Calculated properties

compound	space group	case	theory	remark	result	observed
CClF3	Cmc21	under 6 GPa pressure	HSE06+D3	-	lattice constant a 6.456 Å; lattice constant b 8.865 Å; lattice constant c 4.311 Å; density 2.812 g/cm³; mean distance to the nearest neighbour 1.407 Å; shortest distance from F to its first shell of neighbours 1.330 Å	-
ZnS	P3m1	+2% (11-20) biaxial strain	r2SCAN+rVV10	-	volume 19.8 Å³ per atom	unstrained ZnS (10-layer polytype, P63mc): volume = 19.76 Å³/atom (diffraction)
famatinite (Cu3SbS4)	-	-	r2SCAN+SOC	doubtful: it includes the strain energy of another functional's geometry	formation energy -0.33 eV per atom	formation enthalpy = -248 kJ/mol (powder, 298 K, EMF)
ordered PbSi0.5Ge1.5	Cm	-	r2SCAN+rVV10	-	density of states within about 0.2 eV of the Fermi level 0.083 states/eV per atom	-
RuWP2	P63/mmc	-	PBEsol	-	density of states within about 0.2 eV of the Fermi level 0.477 states/eV per atom; shear modulus (Hill average) 101.3 GPa; Young's modulus (Hill average) 267.6 GPa; elastic constant C11 313.1 GPa; elastic constant C12 201.8 GPa; elastic constant C13 188.6 GPa	-
cubic ReO3	Pm-3m	uniaxially strained by +1.5% along [111], zero transverse strain	r²SCAN	-	resistivity from phonons at 300 K (in the basal plane) 6.591 μΩ cm; resistivity from phonons at 300 K (along c) 6.364 μΩ cm; electron-phonon coupling constant λ 0.243; electrons' mean free path at 300 K 21.20 nm	unstrained ReO3 (Pm-3m): resistivity = 10 μΩ cm (300 K), resistivity = 9.2 μΩ cm (295 K)
CsMgBeI5	P1	-	HSE06	-	lowest optical phonon at the zone centre (negative if imaginary) 19.25 cm⁻¹	-
VAg3Au	Cmcm	-	SevenNet-0 (machine-learned potential)	not the ground state	transverse speed of sound in a polycrystal 1.621 km/s; elastic Debye temperature 211.9 K	-
Ga2NP	P3m1	+1.2% (10-10) biaxial strain	PBEsol	-	lattice constant c 5.912 Å; density 4.861 g/cm³; mean distance to the nearest neighbour 2.069 Å; shortest distance from Ga to its first shell of neighbours 1.966 Å; longest distance from Ga to its first shell of neighbours 2.381 Å; strain normal to the (10-10) plane -0.900 %	-
coesite (SiO2)	-	(010) plane strained biaxially by +1%, remaining dimensions unchanged	HSE06	-	theoretical smallest direct gap 7.677 eV	unstrained SiO2 (P42/mnm): optical gap = 8.75 eV (single crystal, 290 K, optical absorption threshold)
Ru2CoAl3	P4/mmm	-	optB88-vdW	without LO-TO splitting	highest zone-center phonon 371 cm⁻¹	-
Cu2CdSiS2Te2	C2	-	HSE06	-	mean distance from Te to its 4 nearest neighbours 2.642 Å	-
Be3MgSeTe3	R3m	-0.8% strain applied along the [0001] axis	PBEsol	-	energy relative to the unstrained cell 0.517 meV/atom; uniaxial stress, positive in tension -0.894 GPa	-
Sn2HfSiO8	C2/m	-	r²SCAN	-	bulk modulus 229 GPa	-
Mg2SnZn2O5	R3m	-	MACE-MPA-0 (machine-learned potential)	without LO-TO splitting	highest zone-center phonon 550 cm⁻¹	-
La3CoSb	Pm-3m	-	r2SCAN-L	-	formation energy -0.57 eV per atom	-
ordered Sn0.25Ge0.75Se0.75Te0.25	Pm	-2.4% (001) biaxial strain	r2SCAN+rVV10	-	volume 25.0 Å³ per atom	-
gamma-TiAl	-	+3.6% shear deformation between [001] and [110]	HSE06	-	theoretical band gap 0.00 eV	unstrained TiAl (phase not stated): band gap = 0 eV (metallic, no gap)
ZrTiO4	C2	-1.5% biaxial strain in the (001) plane	HSE06	-	theoretical smallest direct gap 4.379 eV	unstrained ZrTiO4 (alloy, Pbcn): band gap = 3.65 eV (diffuse reflectance at room temperature)
ordered Mg0.4Zn0.4Cd0.2S	Cm	-	MGGAC	-	electron effective mass 0.26 electron masses	-
VPd2Al	Fm-3m	-	r2SCAN+rVV10	not the ground state	formation energy -0.51 eV per atom	-
alpha′-Ga2S3	Cc	-	DD-RSH-CAM	-	theoretical band gap 3.54 eV	optical gap = 3.44 eV (α, monoclinic)
ordered Cd0.5Hg0.5S	I-42d	-	r²SCAN	doubtful	static dielectric constant 14.8	-
MgCdPbZnSe4	I-4	+2% strain applied along the [110] axis	vdW-DF2	-	theoretical smallest direct gap 1.762 eV	-